First-principles data

## iron aluminate spinel, +1% [110] uniaxial strain
DFT (PBE) results
magnetization M: 0.00 μB/atom

## NiAs-type CrTe in P63/mmc
DFT (PBEsol) results
magnetization M: 1.73 μB/atom
experiment: saturation moment per atom 1.25 μB

## KCoO2 in Cmme
DFT (LDA) results
magnetization M: 0.00 μB/atom

## CuAlCr4S8 in F-43m, +1.5% biaxial strain in the (001) plane, other dimensions held
PBE0 results
magnetization M: 0.86 μB/atom

## NiFe in P4/nmm, +2% equibiaxial strain in (110)
DFT (PBE) results
magnetization M: 1.60 μB/atom
experiment: unstrained NiFe (alloy, Fm-3m): saturation moment per atom 1.64 μB (magnetic induction)

## WTi2VO8 in Pmmm, -0.5% [100] uniaxial strain
DFT (PBE) results
magnetization M: 0.16 μB/atom

## SrBaRu2O6 in I-42m
DFT (LDA) results
magnetization M: 0.31 μB/atom

## Ba3Sn2RuO9 in P-3m1
DFT (PBEsol) results
magnetization M: 0.13 μB/atom

## Cs2Ti3MnO9 in C2/m
PBE+U results
magnetization M: 0.00 μB/atom

## VPtS4 in P2/m
DFT (PBE) results
magnetization M: 0.19 μB/atom

## cubic tetranickel nitride, -1% equibiaxial strain in (110)
DFT (PBEsol) results
magnetization M: 0.27 μB/atom

## Ta4OsFe2Ir in R-3m, -3.6% uniaxial strain along [0001]
DFT (PBE) results
magnetization M: 0.45 μB/atom

## W2RuFe3 in Ama2, +1% equibiaxial strain in (010)
DFT (PBEsol) results
remark: doubtful
magnetization M: 0.36 μB/atom

## MnCoNi2 in Pmmm, +1% uniaxial strain along [001], other dimensions held
AM05 results
magnetization M: 0.00 μB/atom

## Pr2O3 in P-3m1, +1% uniaxial strain along [0001]
DFT (PBEsol) results
magnetization M: 0.80 μB/atom

## MnCoPdNi in Pmm2, +1% equibiaxial strain in (010)
DFT (PBE) results
magnetization M: 1.61 μB/atom

## C14 Laves phase NbFe2 in P6_3/mmc
DFT (r2SCAN) results
magnetization M: 1.40 μB/atom

## FeTaO2Se2 in P2/m, -1.5% uniaxial strain along [001]
DFT (PBEsol) results
magnetization M: 0.00 μB/atom

## La2RuCuSb4 in P-4m2, +1% biaxial strain in the (100) plane
DFT (PBEsol) results
magnetization M: 0.00 μB/atom

## MnFe2Pd9 in P4/mmm, at the lattice parameters of MnFe2Ni9
LDA (VWN) results
magnetization M: 0.97 μB/atom

## FePS3 in C2/m
rVV10 results
magnetization M: 0.78 μB/atom

## tetragonal PbVO3
DFT (PBE) results
magnetization M: 0.00 μB/atom

## BaY2MnO5 in Immm
DFT (PBE) results
magnetization M: 0.46 μB/atom

## MnFe2Pd in Pmmm, at the lattice parameters of MnFe2Ni
DFT (PBE) results
remark: doubtful
magnetization M: 0.56 μB/atom